When RbInSiTe4 (P2_1/m) is calculated with r²SCAN+rVV10, the volume is 37 Å³ per atom.

We ran r²SCAN+rVV10 on Ag2Te (P4212) and found that its volume is 25 Å³ per atom. Experimentally, Ag2Te (P21/c) has a volume of 22.56 Å³/atom (297 K, diffraction).

We ran r²SCAN+rVV10 on Tl5AuCl8 (I-4) and found that its volume is 29 Å³ per atom.

We ran r²SCAN+rVV10 on CsMnInTe3 (C2/c) and found that its volume is 39 Å³ per atom. Measurements on it find a volume of 38.62 Å³/atom (293 K, diffraction).